Simulation summary

With vdW-DF3-opt2, we obtain for CsCl-type potassium iodide a formation energy of -1.48 eV/atom. In experiments on KI (Fm-3m), the formation enthalpy is -327.9 kJ/mol, or -1.699 eV/atom (compiled standard enthalpy).